DFT results

formula, symmetry, case, expt., theory, result
BaSrZrTaO6, P4/nmm, under +1.5% shear between [001] and [110], -, PET-OMat-S (machine-learned potential), E_strain 0.566 meV atom⁻¹; τ 0.834 GPa
CdSe (cadmium selenide), P42/mnm, +4.5% biaxial strain parallel to (100), unstrained CdSe (P63mc): volume 28.05 Å³/atom (diffraction), PET-OMat-S (machine-learned potential), atomic volume 32.2 Å3/atom